[DFT (r2SCAN)] LiGeBO4 (#82): bulk modulus = 98 GPa
[HSE06+D3] Ag2GeTe2Se (#36): formation energy = -0.09 eV per atom
[DFT (r2SCAN)] Mg8Ga16Si7CAs32(102) (#121): surface energy = 0.87 J/m²
[DFT (r2SCAN)] ScZrOs2 (Fm-3m), (110) surface: work function = 4.28 eV
[r2SCANh] LuGa15As12P4 (#160): magnetic moment = 0.00 μB per atom
[the study of adsorption in HSE06+D4 (starting from r2SCAN's structures)] La2Pd5Au12(01-12) (#166): adsorption energy of H by HSE06+D4 = -0.453 eV
[hybrid DFT (HSE06)] olivine-type Mg2GeSe4: theoretical least direct gap = 2.52 eV, theoretical band gap with spin-orbit coupling = 2.27 eV; vs lab value: band gap = 2.02 eV (orthorhombic, single crystal)
[DFT (r2SCAN)] KSi3As3 (Pbam): formation energy = -0.34 eV per atom
[the study of a defect (r2SCAN+rVV10, against HSE06's band edges)] monoclinic As2Se3 (#14), germanium-for-arsenic substitution: defect's formation energy in mid-gap, under the growth that favours it = 0.65 eV
[hybrid DFT (HSE06)] Ba4AgAuO6 (Cmcm): theoretical least direct gap = 3.15 eV
[r2SCAN+rVV10] La3AlGe3 (#44): formation energy = -0.86 eV per atom
[hybrid DFT (HSE06)] Ca2V2O7 (#12): theoretical least direct gap = 4.94 eV; vs lab value: Ca2V2O7 (P-1): band gap = 2.67 eV (powder, UV-visible absorption edge)
[DFT (r2SCAN)] Sr2ZnMoO6 (#14): formation energy = -2.59 eV per atom
[r2SCAN+rVV10] Ba3AlSb3 (#64): formation energy = -1.14 eV per atom
[DFT (r2SCAN)] TaMn2B4 (#71): shear modulus = 217 GPa, Young's modulus = 510 GPa
[r2SCAN+rVV10, for its lowest face] Ti2AsTe2 (#166): surface energy = 0.19 J/m², work function = 5.03 eV
[DFT (r2SCAN)] GdHg3 (#194): mean energy of a set of vacancies = 0.74 eV
[r2SCAN+U] HfVO4 (P2/c): magnetic moment = 0.00 μB per atom
[r2SCAN, from the Fermi surface] B2 ScRh (#221): mean plasma frequency = 4.55 eV
[DFT (r2SCAN)] Hf4SiN2 (#63): bulk modulus = 201 GPa
[DFT (r2SCAN)] Ho2ZnS4 (Pnma): density = 5.26 g/cm³, energy above competing phases = 16 meV/atom
[DFT (r2SCAN)] ZnMnO3 (#161): volume = 9.4 Å³ per atom
[DFT (r2SCAN)] green phase BaGd2CuO5: shear modulus = 65 GPa, Young's modulus = 167 GPa
[r2SCAN+rVV10] TlIn2GaTe4 (#23): formation energy = -0.41 eV per atom
[DFT-LDA] Hf2C (P-3m1): formation energy = -0.67 eV per atom
[DD-r2SCANH with spin-orbit coupling] Sr5Ga6O14 (#14): theoretical band gap = 6.35 eV
[hybrid DFT (HSE06)] TlAgTi4(PO4)6 (#148): formation energy = -2.54 eV per atom
[DFT (r2SCAN)] Mg2Rh3Si (#166): theoretical band gap = 0.00 eV
[DFT (r2SCAN)] ZnTi5N6 (#12): volume = 9.5 Å³ per atom
[r2SCAN+rVV10] RuVTe3 (#11): barrier to sliding = 4.39 meV/Å², barrier to sliding, at the harder gap if there are two = 4.39 meV/Å²
[DFT (r2SCAN)] MgSc2O4 (#227): magnetic moment = 0.00 μB per atom
[r2SCAN, against HSE06's band edges] Ba3Si2As4 (#15), hydrogen interstitial: defect's donor level, below the conduction-band bottom = 0.52 eV, defect's deepest level, from the nearer band edge = 0.52 eV, defect's acceptor level, above the valence-band top = 0.83 eV, formation energy of interstitial H⁺ at the valence-band top = 0.43 eV